Computed values

MnCoGe2 in C2/m by r2SCAN → volume 14.2 Å³/atom
orthorhombic W₃CrPt₈ in Pmmm by r2SCAN → energy of formation -0.35 eV/atom
hexagonal V₉Os₃Ir₂B₂₂ in P6̄m2 by r2SCAN → energy above competing phases 38 meV/atom
triclinic osmium pentachloride in P1̄ by r2SCAN+rVV10 → largest atomic moment 1.43 μB, magnetisation 0.00 T, lead of parallel spins over the best other order -41 meV per magnetic atom
Sb2Po in P-3m1 by HSE06 with spin-orbit coupling → computed band gap 0.00 eV
orthorhombic Ag₂Zn₃O₄ in Pna2₁ by r2SCAN → volume 12.9 Å³/atom
monoclinic Tc₂SBr₂Cl₄ in C2/m, (201) surface plane by r2SCAN+rVV10 → surface energy 0.14 J/m2
tetragonal BaYCuFeO₅ in P4mm, (102) surface plane by r2SCAN+U → surface energy 1.11 J/m2
Bi2MoO6 in Cmce by r2SCAN → volume 13.4 Å³/atom; vs observed: Bi2MoO6 (Pca21): volume 13.59 Å³/atom (diffraction)
triclinic ZrAs₂O₅ in P1 by r2SCAN+rVV10 → net moment 0.00 μB/atom
monoclinic ZrW₂O₇ in C2/c by r2SCAN+rVV10 (remark: the magnetic order is undecided) → net moment 0.07 μB/atom
monoclinic LiMnMoO₄F in C2/c by r2SCAN → bulk modulus 69 GPa